According to r2SCAN, HfPbS₃ in #62 has a volume of 24.3 Å³/atom. Measurements on it find a volume of 23.40 Å³/atom (diffraction). At the r2SCAN level, Bi₂P₄O₁₃ in #15 shows a mean on site force constant (Bi) of 188 N/m, a mean on site force constant (P) of 1008 N/m and a mean on site force constant (O) of 362 N/m.